Simulation summary

Calculations on CdInAsTe [R3m] with DFT (r2SCAN) yield an average volume per atom of 32 Å^3/atom.
As measured, BeF2 (P6222) has a volume of 12.43 Å³/atom (diffraction). Calculations on rutile-type BeF₂ [P4₂/mnm] with DFT (r2SCAN) yield an average volume per atom of 8 Å^3/atom.
Calculations on Ta₃Tc [P4/mmm] with DFT (r2SCAN) yield an average volume per atom of 17 Å^3/atom.
With DFT (r2SCAN), we obtain for hexagonal V₂N an average volume per atom of 10 Å^3/atom.